Calculated properties

Formula  Symmetry  Case  Functional  Remark  Result  experimental value
Zr4H7O  P-43m  -  GGA-PBE  doubtful  D(E) averaged from about 0.4 eV below to about 0.4 eV above EF 0.294 states/eV per atom  -
rock-salt TiC  -  substitutional Hf on the Ti site (Hf_Ti), 1 in 16  GGA-PBEsol  -  D(E) averaged from about 0.4 eV below to about 0.4 eV above EF 0.155 states/eV per atom  -
NbMoSe4  Cm  -  GGA-PBE  doubtful  D(E) averaged from about 0.4 eV below to about 0.4 eV above EF 0.477 states/eV per atom  -
LaB6  Pm-3m  neutral interstitial La (La_i), 28-atom cell  rSCAN  -  D(E) averaged from about 0.4 eV below to about 0.4 eV above EF 0.181 states/eV per atom  -
Ti3Mo3Al2C4  P3m1  Sn substituting for Al (next to 6 Al and 6 Mo), 12.5% Sn  DFT-LDA  -  D(E) averaged from about 0.4 eV below to about 0.4 eV above EF 0.437 states/eV per atom  -
Ga3PAsSb  P3m1  neutral Sb antisite on the As site (Sb_As), 24-atom cell  DFT-LDA  -  D(E) averaged from about 0.4 eV below to about 0.4 eV above EF 0.051 states/eV per atom  -
SnO  -  substitutional In on the Sn site (In_Sn) in a sheet, 25% In  MS2  doubtful  D(E) averaged from about 0.4 eV below to about 0.4 eV above EF 0.355 states/eV per atom  -
CoNiSi4  R-3m  -  GGA-PBE  -  D(E) averaged from about 0.4 eV below to about 0.4 eV above EF 0.186 states/eV per atom  -
AgLi5AlSn  R3m  In substituting for Ag, 1 in 4  GGA-PBEsol  -  D(E) averaged from about 0.4 eV below to about 0.4 eV above EF 0.303 states/eV per atom  -
Ta2WPtSi2Ge2  Pm  -  revPBE  -  D(E) averaged from about 0.4 eV below to about 0.4 eV above EF 0.601 states/eV per atom  -
Mo2Pt4NiSi5  Pm  -  GGA-PBEsol  -  D(E) averaged from about 0.4 eV below to about 0.4 eV above EF 0.464 states/eV per atom  -
MgAlB4  Immm  neutral Al vacancy (V_Al), 24-atom cell  rev-vdW-DF2  -  D(E) averaged from about 0.4 eV below to about 0.4 eV above EF 0.212 states/eV per atom  -
TiNbCN  R3m  -  GGA-PBE  -  D(E) averaged from about 0.4 eV below to about 0.4 eV above EF 0.350 states/eV per atom  -
KHg2  Imma  neutral K vacancy (V_K), 24-atom cell  r2SCAN meta-GGA  -  D(E) averaged from about 0.4 eV below to about 0.4 eV above EF 0.451 states/eV per atom  -
Hf3ZrTi2N6  P2/m  neutral Zr antisite on the Hf site (Zr_Hf) (site 1 of 2), 24-atom cell  DFT-LDA  -  D(E) averaged from about 0.4 eV below to about 0.4 eV above EF 0.360 states/eV per atom  -
TaMo2Cu2Al6  Cm  neutral Ta antisite on the Mo site (Ta_Mo) (next to 8 Al, 3 Cu and 1 Mo), 33-atom cell  AM05  -  D(E) averaged from about 0.4 eV below to about 0.4 eV above EF 0.458 states/eV per atom  -
SnGe3  Pmn21  -  GGA-PBE  -  D(E) averaged from about 0.4 eV below to about 0.4 eV above EF 0.078 states/eV per atom  -
Ag3Zn7  P3m1  substitutional Sn on the Zn site (Sn_Zn) (site 6 of 7), 4.76% Sn  revPBE  doubtful  D(E) averaged from about 0.4 eV below to about 0.4 eV above EF 0.265 states/eV per atom  -
shandite Co3Sn2S2  -  -  r2SCAN meta-GGA  -  D(E) averaged from about 0.4 eV below to about 0.4 eV above EF 0.355 states/eV per atom; spin polarization near the Fermi level 57.96 %; largest local spin magnetic moment μ_spin 0.413 μB  ordered moment = 0.269 μB (rhombohedral shandite-type kagome, for Co, 2 K, neutron powder diffraction)
CoIr2Al3  P-3m1  -  SCAN  doubtful  D(E) averaged from about 0.4 eV below to about 0.4 eV above EF 0.306 states/eV per atom  -
PdTeSe  P3m1  -  rSCAN  -  D(E) averaged from about 0.4 eV below to about 0.4 eV above EF 0.385 states/eV per atom  -
Ti2WMoSi4  Pmm2  neutral W antisite on the Ti site (W_Ti) (next to 4 Mo, 6 Si and 2 Ti), 32-atom cell  r2SCAN meta-GGA  -  D(E) averaged from about 0.4 eV below to about 0.4 eV above EF 0.409 states/eV per atom  -
Al3In5N4P4  Cm  -  DFT-LDA  -  D(E) averaged from about 0.4 eV below to about 0.4 eV above EF 0.095 states/eV per atom; formation energy referenced to the R3m phases of Al2NP and In2NP -9.216 meV/atom  -
In3GaAs2Sb2  Pm  -  r2SCAN meta-GGA  -  D(E) averaged from about 0.4 eV below to about 0.4 eV above EF 0.369 states/eV per atom  -